Computed values

Compound  Space group  Case  Method  Calculated VBM–CBM gap [eV]  experimental value
Sn2Ge3Se5  Immm  +3% biaxial strain in the (001) plane, other dimensions held  HSE06 hybrid DFT  0.00  Sn0.40Ge0.60Se (Pnma): band gap = 1.05 eV (nanostructure, diffuse reflectance)